1. TlU(PO₄)₂ in P3̄m1: HSE06 hybrid DFT theoretical electronic band gap 3.87 eV
2. Ag₂ZnIn in P4/mmm: r2SCAN meta-GGA Im ε_inter at ħω = 0.5 eV 26, Im ε_inter at ħω = 0.75 eV 30, Im ε_inter at ħω = 1 eV 43, Im ε_inter at ħω = 1.25 eV 60, Im ε_inter at ħω = 1.5 eV 47, Im ε_inter at ħω = 2 eV 24
3. Li₃SbS₃ in Pna2₁: r2SCAN shifted to the HSE06 gap long-wavelength refractive index 2.32, ion-clamped dielectric constant 5.38, refractive index at 589 nm 2.47, long-wavelength Δn 0.195, 589 nm birefringence 0.238, Abbe number 11
4. Ca₂Cu₄Ga₃Ge in P4̄m2: r2SCAN meta-GGA (remark: metallic, and in good metals electrons carry most of the heat) ratio of bulk modulus to shear modulus 2.86, longitudinal speed of sound 4.47 km/s, transverse sound velocity 2.19 km/s, mean sound speed 2.46 km/s, Debye temperature (ΘD) 282 K, minimum phonon thermal conductivity 0.73 W/m·K
5. CaPdZnGa₂ in I4̄m2: r2SCAN meta-GGA average interband contribution to Im(ε) in the 800–2500 nm range 27
6. Na₂CeO₃ in C2/m: r2SCAN meta-GGA minimum Ce–O interatomic distance 2.25 Å, minimum Na–O interatomic distance 2.39 Å
7. Ce₄Pd₁₂Sn₂₅ in Im3̄: r2SCAN meta-GGA theoretical electronic band gap 0.00 eV
8. Na2PdCl4 in P4/ncc: r2SCAN meta-GGA effective hole mass along the crystallographic c axis 0.82 m₀
9. Cs2Mo3O9(TeO3) in P63: r2SCAN meta-GGA Vzz at the Mo nucleus 9.02 ×10²¹ V/m², asymmetry parameter of the electric field gradient at Mo 0.84, magnitude of e²qQ/h at the Mo site 4.80 MHz, position of the highest-frequency peak in the molybdenum NQR spectrum 1.30 MHz, Vzz at the Te nucleus -48.4 ×10²¹ V/m², asymmetry parameter of the electric field gradient at Te 0.00
10. InAlSn in F4̄3m: r2SCAN meta-GGA In 5s PDOS per atom integrated over occupied states 1.3, occupied In 5s band centre relative to EF -4.87 eV, In 5p PDOS per atom integrated over occupied states 1.7, occupied In 5p band centre relative to EF -4.01 eV, Al 3p PDOS per atom integrated over occupied states 2.1, occupied Al 3p band centre relative to EF -4.28 eV
11. Cr₂Ni₉Ga in P4/mmm: r2SCAN meta-GGA PDOS(EF) of chromium 3d orbitals per eV per atom of Cr 1.25, PDOS(EF) of nickel 3d orbitals per eV per atom of Ni 0.98, PDOS(EF) of gallium 4s orbitals per eV per atom of Ga 0.043, PDOS(EF) of gallium 4p orbitals per eV per atom of Ga 0.12
12. C₆H₁₂FeN₈O₈ in P1̄: r2SCAN meta-GGA r²SCAN energy gap without spin-orbit interaction 1.52 eV
13. RbIrSbO₆ in P312: r2SCAN meta-GGA atomic volume 16.9 Å³ per atom
14. CaLa2YIr in P4/mmm: r2SCAN meta-GGA Re εr at 633 nm wavelength -1.4, imaginary part of the dielectric constant at a wavelength of 633 nm 16
15. wurtzite LaN in P63mc: r2SCAN meta-GGA bulk modulus K 89 GPa; vs lab value: LaN (Fm-3m): bulk modulus = 135.5 GPa (powder, high-pressure XRD)
16. NbVRh2 in P4/mmm: r2SCAN meta-GGA Re εr at 633 nm wavelength 4.1, imaginary part of the dielectric constant at a wavelength of 633 nm 33